DFT results

DFT (PBE) run on trigonal Al1 N3 Sc2 (P-3m1) finished: single-crystal elastic constant C33 = 463.9 GPa, single-crystal elastic constant C44 = 133.6 GPa, Poisson's ratio (Voigt–Reuss–Hill average) = 0.222, polycrystalline P-wave velocity = 9.826 km/s, polycrystalline transverse sound velocity = 5.875 km/s, Debye temperature (elastic) = 884.3 K
DFT (PBEsol) run on tetragonal Ba5 Br8 Cl2 (P4/n) finished: single-crystal elastic constant C33 = 23.41 GPa, single-crystal elastic constant C44 = 12.18 GPa, Poisson's ratio (Voigt–Reuss–Hill average) = 0.300, polycrystalline P-wave velocity = 2.941 km/s, polycrystalline transverse sound velocity = 1.571 km/s, Debye temperature (elastic) = 161.6 K
DFT (PBE) run on tetragonal Hf1 O6 Pb2 Ti1 (P4mm) (remark: doubtful) finished: single-crystal elastic constant C33 = 87.17 GPa, Poisson's ratio (Voigt–Reuss–Hill average) = 0.308, polycrystalline P-wave velocity = 4.244 km/s
r2SCAN+D3(BJ) run on trigonal Cd1 Hg1 Te2 (P3m1) finished: single-crystal elastic constant C33 = 73.24 GPa, single-crystal elastic constant C44 = 11.06 GPa, Poisson's ratio (Voigt–Reuss–Hill average) = 0.356, polycrystalline P-wave velocity = 2.974 km/s, polycrystalline transverse sound velocity = 1.406 km/s, Debye temperature (elastic) = 144.4 K
DFT (r2SCAN) run on wurtzite AlN finished: single-crystal elastic constant C33 = 387.9 GPa, single-crystal elastic constant C44 = 124.4 GPa, Poisson's ratio (Voigt–Reuss–Hill average) = 0.239, Vickers hardness (empirical model) = 20.24 GPa, polycrystalline P-wave velocity = 10.92 km/s, polycrystalline transverse sound velocity = 6.395 km/s [measured: C33 = 389 GPa (wurtzite, 298 K), C44 = 118 GPa (hexagonal, single crystal, 298 K), Poisson's ratio = 0.25 (ceramic, hot-pressed), Knoop hardness = 1200 kgf/mm², or 11.77 GPa (wurtzite, 300 K), longitudinal speed of sound = 10.92 km/s (single crystal, average of measured single-crystal elastic constants), transverse speed of sound = 6.27 km/s (typical polycrystalline ceramic, density 3.23 g/cm3)]
DFT (LDA) run on trigonal I4 In1 Na1 (P3m1) finished: single-crystal elastic constant C33 = 33.29 GPa, single-crystal elastic constant C44 = 9.76 GPa
DFT (PBE) run on MgZn2Te3 (P3m1) finished: single-crystal elastic constant C33 = 74.20 GPa, single-crystal elastic constant C44 = 14.83 GPa
DFT (PBEsol) run on trigonal Ag5 Cu1 Sn6 (P-3m1) finished: single-crystal elastic constant C33 = 141.0 GPa, single-crystal elastic constant C44 = 37.78 GPa
DFT (PBEsol) run on rhombohedral Li7 O6 Sb1 (R3) finished: single-crystal elastic constant C33 = 167.6 GPa, single-crystal elastic constant C44 = 71.40 GPa, Poisson's ratio (Voigt–Reuss–Hill average) = 0.244, polycrystalline P-wave velocity = 7.032 km/s, polycrystalline transverse sound velocity = 4.090 km/s, Debye temperature (elastic) = 644.1 K
DFT (PBE) run on Zn3SSe2 (I-4m2) finished: single-crystal elastic constant C33 = 84.44 GPa, single-crystal elastic constant C44 = 38.75 GPa, Poisson's ratio (Voigt–Reuss–Hill average) = 0.295, polycrystalline P-wave velocity = 4.574 km/s, polycrystalline transverse sound velocity = 2.464 km/s, Debye temperature (elastic) = 289.8 K
DFT (PBE) run on BiSc2InN4 (P4/mmm) finished: single-crystal elastic constant C33 = 266.7 GPa, single-crystal elastic constant C44 = 85.90 GPa
DFT (PBEsol) run on GaAlB2N4 (R3m) finished: single-crystal elastic constant C33 = 672.3 GPa, single-crystal elastic constant C44 = 117.6 GPa, Poisson's ratio (Voigt–Reuss–Hill average) = 0.271, Vickers hardness (empirical model) = 20.58 GPa, polycrystalline P-wave velocity = 10.00 km/s, polycrystalline transverse sound velocity = 5.611 km/s